First-principles data

| Compound | Space group | System | Functional | Remark | Ionization potential [eV] | measured |
|---|---|---|---|---|---|---|
| Rb₃Bi intermetallic | P6₃/mmc | (0001) surface, 17.4 Å film | revPBE+D3(BJ) | - | 2.04 | - |
| ordered Hf₀.₅Zr₀.₅O₂(010) surface | Pc | 10.1 Å film | HSE06@PBE | - | 8.23 | - |
| SrPbHf2O6 | I-42m | (100) surface, 5.7 Å film | DFT-PBEsol | - | 5.09 | - |
| YSc2InN4 | I-4m2 | (100) surface, 4.6 Å film | DFT-PBEsol | - | 3.60 | - |
| 1T-SnSSe | - | isolated sheet, 2 layers | DFT (LDA) | doubtful | 6.10 | - |
| BaSe₂ (barium selenide) | C2/c | (010) surface, 12.0 Å film | DFT (LDA) | - | 4.10 | - |
| zinc-blende InP(110) surface | F4̄3m | 4.2 Å film | DFT-PBE | - | 5.40 | ionisation energy 5.69 eV ((110) face, photothreshold) |
| CaMgS₂ (calcium magnesium sulfide) | R3̄m | (101̄0) surface, 6.7 Å film | DFT-PBE | - | 5.09 | - |
| rutile MgF₂(110) surface | - | 13.1 Å film | DFT (LDA) | - | 9.13 | - |
| Ba₂AgSb (barium silver antimonide) | Fm3̄m | (110) surface, 11.8 Å film | HSE06@PBE | - | 3.08 | - |
| MgSn₂GeO₄ | Pm | isolated sheet, 1 layer | r²SCAN+rVV10 | doubtful | 4.82 | - |
| Li₂GeO₃(100) surface | Cmc2₁ | 14.4 Å film | DFT-PBEsol | - | 6.21 | - |
| ordered Ga₀.₅Al₀.₅As(112̄0) surface | P3m1 | 4.0 Å film | HSE06@PBE | - | 6.05 | - |
| chalcopyrite CuGaSe2 | I-42d | (110) surface, 4.0 Å film | DFT-PBE | - | 5.57 | - |
| rutile TiO₂(101) surface | P4₂/mnm | 7.4 Å film | AM05 | - | 6.26 | TiO2 (P42/mnm): ionisation energy 7.36 eV (single crystal, (001) face, photoelectron spectroscopy) |
| MgSnN₂ (magnesium tin nitride) | R3m | (112̄0) surface, 3.4 Å film | DFT-PBEsol | - | 5.42 | - |